Crystal; Space group; measured; Method; a-axis lattice constant [Å]; b-axis length [Å]; c [Å]; Crystallographic angle β [degrees]
Sr2InNbO6; P21/c; a = 5.733, b = 5.748 Å (X-ray powder diffraction, on the paper's own axes); r2SCAN+rVV10; 5.720; 5.750; 9.918; 125.31